Na₄Si₃B₃O₁₂I [P-43n, cubic] by r2SCAN+rVV10 => V/N 12.9 A^3/atom
Al₂CS [P-4m2, tetragonal] by DFT-r2SCAN => V/N 15.2 A^3/atom
Al₁₃Li₁₂O₂₆ [R-3, rhombohedral] by DFT-r2SCAN => V/N 8.2 A^3/atom
AlBe₈Cu₃ [R3m, rhombohedral] by DFT-r2SCAN => V/N 9.1 A^3/atom
GeSb [R-3m] by DFT-r2SCAN => V/N 27.1 A^3/atom
Pd₃Se [Cmcm, orthorhombic] by DFT-PBEsol => V/N 15.9 A^3/atom
Ti₇Ca₈H₄O₂₀ [P1, triclinic] by r2SCAN+U => V/N 11.6 A^3/atom
K3AgTe [R3c] by r2SCAN+rVV10 => V/N 49.0 A^3/atom
SnPtSr [P-62m, hexagonal] by DFT-PBEsol => V/N 23.4 A^3/atom [expt.: SnPtSr (Pnma): volume = 23.97 Å³/atom (diffraction)]
TaKB₂O₆ [Pmn2₁, orthorhombic] by DFT-r2SCAN => V/N 13.5 A^3/atom
HfZnBa₂GeO₃ [P4/nmm, tetragonal] by DFT-PBEsol => V/N 17.6 A^3/atom
NbTaS₃ [Cm, monoclinic] by DFT-r2SCAN => V/N 18.5 A^3/atom
lithium ditungstate [P-1, triclinic] by DFT-r2SCAN => V/N 12.4 A^3/atom [expt.: volume = 12.26 Å³/atom (diffraction)]
TaWSe4 [P-3m1] by rVV10 => V/N 22.1 A^3/atom
Sr₃BO₃As [P6₃/mmc, hexagonal] by DFT-r2SCAN => V/N 19.6 A^3/atom
W₃Sc₇O₂₀ [P2, monoclinic], NSP calculation by r2SCAN+U => V/N 11.7 A^3/atom
BiSeS [Cmc2₁, orthorhombic] by vdW-DF-cx => V/N 25.9 A^3/atom
Ir₂Ca₅ICl [Aea2, orthorhombic] by DFT-r2SCAN => V/N 28.6 A^3/atom
rooseveltite (bismuth orthoarsenate) by DFT-PBEsol => V/N 13.4 A^3/atom [expt.: volume = 13.35 Å³/atom (diffraction)]
MgBe₂P₂O₈ [P-3, trigonal] by DFT-r2SCAN => V/N 9.9 A^3/atom
Al₂Cd₂Hf₈N₅ [P-3m1, trigonal] by DFT-r2SCAN => V/N 15.2 A^3/atom
Cu2InS3 [Cc] by DFT-r2SCAN => V/N 19.8 A^3/atom
ThY₇B₁₆ [P6/mmm, hexagonal] by DFT-r2SCAN => V/N 12.4 A^3/atom
Zn(OH)2 [P-3m1] by r2SCAN+rVV10 => V/N 7.9 A^3/atom [expt.: Zn(OH)2 (P212121): volume = 10.69 Å³/atom (diffraction)]
CuNi₈Pa₂Si [Pmmm, orthorhombic] by DFT-r2SCAN => V/N 13.3 A^3/atom
Nb₂Ta₃S₂ [I4/mmm, tetragonal] by DFT-r2SCAN => V/N 17.4 A^3/atom
Ti₃Si₃TeSe₂ [Cmm2, orthorhombic] by r2SCAN+rVV10 => V/N 18.0 A^3/atom
Ni3Ga3Al [R3m] by DFT-r2SCAN => V/N 13.0 A^3/atom
AgY₃F₁₀ [Fm-3m, cubic] by DFT-r2SCAN => V/N 13.5 A^3/atom
AgBiO3 [R-3] by DFT-r2SCAN => V/N 14.7 A^3/atom [expt.: volume = 14.81 Å³/atom (diffraction)]
TaSiAs [P4/nmm, tetragonal] by DFT-r2SCAN => V/N 16.1 A^3/atom [expt.: volume = 16.03 Å³/atom (diffraction)]
YTlTeSe [R3m, rhombohedral] by r2SCAN+rVV10 => V/N 31.4 A^3/atom